We ran r2SCAN on Cs3Br2Cl (Cmcm) and found that its static dielectric constant is 5. We ran PBE0 on LiCsS (P4/nmm, no. 129) and found that its computed smallest direct gap is 4.253 eV. We ran MACE-MPA-0+D3(BJ) (machine-learned potential) on RhO2F6 (P-1, no. 2) (at 4 GPa) (remark: without LO-TO splitting) and found that its highest zone-center phonon is 1701 cm⁻¹. When cubic double perovskite NbAlSr2O6 is calculated with AM05, the mean electronic relative permittivity is 4.628, the long-wavelength refractive index (mean over directions) is 2.151 and the birefringence (extraordinary less ordinary index) is 0.000. When TaTiW2 (Fm-3m) is calculated with HISS, the computed band gap is 0.0 eV. We ran HSE06+BSE on ordered Hf0.5Zr0.5O2 (Pc, no. 7) ((001) plane strained biaxially by +1%) and found that its binding energy of the lowest direct exciton is 0.623 eV, its energy of the lowest bright exciton is 5.170 eV and its refractive index at 589 nm with excitons is 2.302. When ordered In0.125Sc0.125Al0.75N (P3m1, no. 156) is calculated with HSE06, the computed smallest direct gap is 2.626 eV. When CuRb3I2 (Immm, no. 71) is calculated with PBEsol, the computed band gap is 2.3 eV. When ordered Sc0.5Al0.5YN2 (P2/m, no. 10) is calculated with r2SCAN, the formation energy is -1.7 eV per atom. When V2SnSrO8 (P-3m1, no. 164) ((11-20) plane strained biaxially by -4.5%) is calculated with r2SCAN+D3(BJ)-ATM, the mean electronic relative permittivity is 3.528 and the long-wavelength refractive index (mean over directions) is 1.878. We ran SOGGA on InIr7 (Fm-3m, no. 225) and found that its formation energy is 0.0 eV per atom. When PtBaGe3 (Fmm2, no. 42) is calculated with HSE06, the density of states within about 0.4 eV of the Fermi level is 0.286 states/eV per atom. Experiment gives CsNO3 (P31) a volume of 17.70 Å³/atom (diffraction). We ran PBEsol on CsNO3 (Pmmn, no. 59) and found that its volume is 17 Å³ per atom. When La2SrS2F4 (I4/mmm, no. 139) is calculated with PET-MAD-S 1.6 (machine-learned potential), the formation energy is -3.8 eV per atom. When ZnLiP (P63mc, no. 186) is calculated with r2SCAN, the electron effective mass is 0.23 electron masses. We ran r2SCAN on delafossite AlCuO2 (R-3m, no. 166) ((10-10) plane strained biaxially by +3%) and found that its strain normal to the (10-10) plane is -1.497 %. We ran r2SCAN on ordered Sn0.5Ge0.5S0.5Se0.5 (R3m, no. 160) ((0001) plane strained biaxially by +3%) and found that its lattice constant a is 4.100 Å, its lattice constant c is 20.52 Å, its density is 5.042 g/cm³, its mean distance to the nearest neighbour is 2.719 Å, its shortest distance from Ge to its first shell of neighbours is 2.702 Å and its longest distance from Ge to its first shell of neighbours is 3.053 Å. We ran PET-MAD-S 1.6 (machine-learned potential) on ordered AlP0.4As0.6 (I-4m2, no. 119) ((110) plane strained biaxially by -2%) and found that its energy relative to the unstrained cell is 6.318 meV/atom and its mean in-plane stress, positive in tension is -2.381 GPa. When AlGaTi (P4/nmm, no. 129) is calculated with PBEsol, the phonon-limited resistivity at 300 K is 30 μΩ cm. When AlAgSeTe (I212121, no. 24) is calculated with r2SCAN, the lattice constant a is 6.109 Å, the lattice constant b is 6.304 Å, the lattice constant c is 11.45 Å, the density is 5.144 g/cm³ and the mean distance to the nearest neighbour is 2.538 Å. When SnPb3Se4 (R-3m, no. 166) ((0001) plane strained biaxially by -1%) is calculated with PBEsol, the energy relative to the unstrained cell is 1.309 meV/atom and the mean in-plane stress, positive in tension is -0.757 GPa. When ordered Sn0.5Si0.125Ge0.375 (Cm, no. 8) (+0.5% strain applied along the [001] axis) is calculated with PBEsol+D3(BJ), the energy relative to the unstrained cell is 0.246 meV/atom and the uniaxial stress, positive in tension is 0.324 GPa. When Ni2YB2 (C2/c, no. 15) is calculated with HSE06, the computed band gap is 0.0 eV. As measured, ZrS (P4/nmm) has a volume of 19.88 Å³/atom (diffraction). We ran LDA on ZrS (P4/nmm, no. 129) and found that its volume is 17 Å³ per atom. We ran LDA on SiTe2 (Ibam, no. 72) ((001) plane strained biaxially by -1.5%) and found that its computed band gap is 0.0 eV. We ran HSE06 on W8Al3C (P422) and found that its density of states within about 0.4 eV of the Fermi level is 0.426 states/eV per atom, its shear modulus (Hill average) is 124.9 GPa, its Young's modulus (Hill average) is 324.1 GPa, its highest zone-centre vibration of the computed cell is 584.7 cm⁻¹, its Poisson's ratio (Hill average) is 0.297 and its longitudinal speed of sound in a polycrystal is 5.341 km/s. When Al3PdLa3Si2 (P-62m, no. 189) is calculated with PET-OMat-S (machine-learned potential), the volume is 22 Å³ per atom. We ran LDA on Zn2CdSe2Te (Cmc21, no. 36) and found that its hole mass (harmonic mean over directions) is 0.171 m_e. We ran SevenNet-0 (machine-learned potential) on Zn2ZrSc (P4/mmm, no. 123) and found that its formation energy is -0.3 eV per atom. When NiRhP (F-43m, no. 216) (in the CuNiP lattice) is calculated with PBEsol, the density of states within about 0.2 eV of the Fermi level is 0.496 states/eV per atom, the mean Fermi velocity is 4.675 10⁵ m/s and the largest spin moment on one atom is 0.000 μB. We ran SevenNet-l3i5 (machine-learned potential) on Au2Cu2Mo (P-3m1, no. 164) and found that its lowest optical phonon at the zone centre (negative if imaginary) is 22.49 cm⁻¹. In the lab, CoCu2Sr2O2S2 (I4/mmm) shows an ordered moment of 3.81 μB (for Co, powder neutron diffraction). We ran PBEsol+SOC on CoCu2Sr2O2S2 (I4/mmm, no. 139) and found that its density of states within about 0.2 eV of the Fermi level is 0.387 states/eV per atom, its largest spin moment on one atom is 1.608 μB and its largest orbital moment on one atom, in size is 0.077 μB.